First-principles data

At the PBE level, CoPtAl2 (P4/mmm) shows a lowest ω_opt(Γ) (< 0 if imaginary) of 117.4 cm^-1.
At the PBE level, HgMnSe2 (Cm) (uniaxial strain ε = +2% along [001]) shows a largest Mn–ligand distance in the first coordination shell of 2.578 angstrom and an average Poisson strain of -0.701 %.
In experiments on AlAs (zinc blende, F-43m), the highest zone-centre phonon is 363 cm⁻¹ (Raman). At the PBE level, wurtzite AlAs (P63mc) (remark: without LO-TO splitting) shows a top zone-centre optical mode of 349 cm^-1.
According to PBEsol, SnGe9 (R3m) (uniaxial strain ε = -3.6% along [1-100]) (remark: doubtful: the k-mesh, or the interpolation on it, may be too coarse) has a near-Fermi-level density of states (DOS, window half-width ≈ 0.2 eV) of 0.060 states/eV per atom.
According to PBE, Mg4PBr5 (P-62m) has a hole effective mass (harmonic mean over directions) of 1.605 m_e, an arithmetic mean of the Voigt and Reuss shear moduli of 10.26 GPa, an aggregate Young's modulus Y (VRH) of 27.41 GPa, an elastic stiffness constant C11 of 37.67 GPa and an elastic stiffness constant C12 of 29.40 GPa.
At the PBE level, Sn2PbBaO6 (Pmm2) shows a largest Ba–ligand distance in the first coordination shell of 3.074 angstrom.
At the PBEsol level, Nb2Zr3N5 (R-3m) shows an atomic volume of 11 Å^3/atom.
According to PBEsol, Li8PbO6 (R-3) (-1.6% uniaxial strain along [0001]) has a theoretical band gap of 2.6 eV.
According to PBE0@PBE, a nanosheet of Pt2SnS2Te3Se (+1.2% uniaxial strain along the shortest lattice vector) has a theoretical minimum direct band gap of 2.483 eV.
According to PBEsol, ZnCd3O4 (P-43m) (+1% biaxial strain in the (001) plane) has an atomic volume of 15 Å^3/atom.
According to PBE+D3, Zn5CdS5Se (P3m1) ((11-20) in-plane biaxial strain of -2%) has a strain energy of 6.243 meV per atom and an average in-plane stress (tensile positive) of -2.233 GPa.
According to rev-vdW-DF2, Ge2As2Te5 (P3m1) (P3m1 atomic arrangement with 29% mixed pairs) has a near-Fermi-level density of states (DOS, window half-width ≈ 0.4 eV) of 0.170 states/eV per atom and an energy difference ΔE with respect to the P-3m1 arrangement having 29% dissimilar-atom pairs of -2.320 meV per atom.
At the PET-OMat-S (machine-learned potential) level, Ni2RuFe2 (I4mm) shows an incompressibility of 177 GPa.
According to PBE, WNbGeSi3 (Amm2) ((100) in-plane biaxial strain of +1.2%) has a near-Fermi-level density of states (DOS, window half-width ≈ 0.2 eV) of 0.270 states/eV per atom, a strain energy of 6.064 meV per atom and an average in-plane stress (tensile positive) of 5.322 GPa.
According to PBEsol, CoPd5Si2Ge (Amm2) (uniaxial strain ε = -3% along [100]) has a theoretical band gap of 0.0 eV.
According to PBEsol, InGaAs2 (C2/m) has a near-Fermi-level density of states (DOS, window half-width ≈ 0.2 eV) of 0.606 states/eV per atom and an average Fermi velocity of 7.080 10⁵ m/s.